DFT results

Sr2TiBiS6 [R-3]; r2SCAN; calculated band gap 0.00 eV
rhombohedral Ga₇As₅Sb₂ [R3m, No. 160]; WC; calculated band gap 0.00 eV
triclinic C₂₄H₁₅PF₆O₈S₈ [P1̄, No. 2]; HSE06+D3(BJ); calculated band gap 0.26 eV
C6H8N10O10 [P-1], +1% biaxial strain in the (001) plane, other dimensions held; r2SCAN+D4; calculated band gap 2.73 eV
3R-CuScO₂, +1.5% equibiaxial strain in (0001); GW (G0W0 from r2SCAN); calculated band gap 3.40 eV [experiment: unstrained CuScO2 (3-layer polytype, R-3m): optical gap = 3.88 eV (powder, UV-vis absorption spectra)]
monoclinic C₄H₉PO₄S [Pc, No. 7]; DD-r2SCANH; calculated band gap 7.49 eV
trirutile Bi₂MgO₆, uniaxial [110] strain of -1.5%; HSE06; calculated band gap 1.07 eV [experiment: unstrained Bi2MgO6 (trirutile, P42/mnm): band gap = 1.66 eV (powder, UV-Vis diffuse reflectance)]
MnFePtNi [Imm2]; optB88-vdW; calculated band gap 0.00 eV